DFT results

hybrid DFT (HSE06) run on HfZrTi2C2N2 (C2/m) (remark: doubtful: it includes the strain energy of another functional's geometry) finished: formation energy = -1.38 eV/atom
DFT-PBEsol run on tetragonal Co2 Ir1 Pt1 (P4/nmm), point defect Ga_Pt, substitution level 1/8 finished: substitution energy = -0.84 eV
r²SCAN-L run on A15 Nb3Te finished: density of states within about 0.4 eV of the Fermi level = 0.531 states/eV per atom
DFT-PBEsol run on Ir1 Ni1 O4, (001) thin film, film thickness ~10 Å, plane indexed on the ordered lattice, N replacing the outermost O atoms finished: net magnetic moment = 0.03 μB/atom
DFT-PBEsol run on hexagonal Ba1 Co2 Ga9 (P6/mmm), point defect Ga_Co⁰, periodic cell with 24 atoms finished: density of states within about 0.4 eV of the Fermi level = 0.354 states/eV per atom
DFT (r2SCAN) run on hexagonal Fe5 Si3 (P63/mcm), point defect Nb_Fe (8-fold site), substitution level 1/20 finished: density of states within about 0.4 eV of the Fermi level = 0.668 states/eV per atom, spin polarisation near the Fermi level = -53.81 %, net spin moment of the cell = 37.07 μB, largest spin moment on one atom = 2.470 μB
hybrid DFT (HSE06) run on Ag5Cu (Cm) (remark: doubtful: it includes the strain energy of another functional's geometry) finished: formation energy = 0.05 eV/atom
DFT (r2SCAN) run on rock-salt NbC (Fm-3m), point defect Rh_Nb, substitution level 1/27 finished: lattice constant a = 4.479 Å, mean distance from the doped site to its 6 nearest neighbours = 2.237 Å, change in volume per atom = -0.218 %
DFT (r2SCAN) run on tetragonal Fe2 Mn2 Ni1 Pd2 (I4mm) (remark: doubtful: the cell and its end members may not have kept one structure) finished: energy of mixing from Mn2Fe2Pd3 and Mn2Fe2Ni3 in the Imm2 structure = 65.22 meV/atom
HISS run on tetragonal Br5 Cs2 F1 Re1 (I4mm), (100) surface plane, 11.2 Å thick layer (remark: not the ground state) finished: ionization energy = 7.24 eV
BEEF-vdW run on trigonal I1 O6 Rh1 Sr1 (P312), (11-20) surface plane, 5.2 Å thick layer finished: electron affinity = 4.91 eV
PET-OMat-S (machine-learned potential) run on cubic Au1 Ge1 La1 Sr1 (F-43m) finished: longitudinal speed of sound in a polycrystal = 3.299 km/s, transverse speed of sound in a polycrystal = 1.792 km/s, elastic Debye temperature = 196.8 K
mBEEF run on monoclinic Co1 Ni3 (C2/m) finished: net magnetic moment = 0.98 μB/atom; vs experiment: Co1 Ni3 (alloy, Fm-3m): saturation moment per atom 0.9625 μB (magnetic induction)
TPSS run on InAlGa4PAs5 (Cm) (remark: doubtful: it includes the strain energy of another functional's geometry) finished: energy of mixing from InAl5PAs5 and InGa5PAs5 in the Cm structure = -0.898 meV/atom
DFT (r2SCAN) run on monoclinic Pb4 S1 Se2 Te1 (C2/m), (001) surface plane, 14.2 Å thick layer finished: ionization energy = 5.50 eV
r²SCAN+SOC run on rhombohedral Ag1 Au2 Ba6 Pd1 (R3), point defect Pd_i⁰, periodic cell with 30 atoms finished: density of states within about 0.4 eV of the Fermi level = 0.654 states/eV per atom
DFT-PBEsol run on tetragonal Hf2 Ru1 Ta1 (P4/mmm), (110) surface plane, 6.8 Å thick layer finished: work function = 4.32 eV
hybrid DFT (HSE06) run on Na2H2Ni3P2O10 (P-1), S substituting for O (site 3 of 4), 1 in 20 finished: calculated widest gap near the Fermi level = 4.240 eV, calculated gap between filled and empty levels = 4.240 eV, net spin moment of the cell = 12 μB, largest spin moment on one atom = 1.748 μB
hybrid DFT (HSE06) run on Ta4AlC3 (P63/mmc), Ti substituting for Ta (6-fold site), 12.5% Ti finished: density of states within about 0.4 eV of the Fermi level = 0.203 states/eV per atom
vdW-DF3-opt1 run on tetragonal Ge2 Ti3 Zr1 (I4mm), point defect Vac_Zr⁰, periodic cell with 30 atoms finished: density of states within about 0.4 eV of the Fermi level = 1.072 states/eV per atom
DFT-PBEsol run on tetragonal In1 La4 Te3 (I4/mmm) finished: volume = 33.0 Å³/atom
DFT-PBEsol run on L12 Ni3Ge (Pm-3m), Cd substituting for Ge, 1 in 8 finished: substitution energy = 2.03 eV
DFT-PBEsol run on RuNi4 (Immm), (010) surface, 5.3 Å film finished: mean distance to the nearest neighbour = 2.439 Å, distance between the film's outermost nuclei = 3.575 Å, shortest distance between two atoms = 2.430 Å
DFT (r2SCAN) run on tetragonal Ga1 Ir2 Zn2 (P4/mbm), point defect In_Zn, substitution level 1/12 finished: density of states within about 0.4 eV of the Fermi level = 0.283 states/eV per atom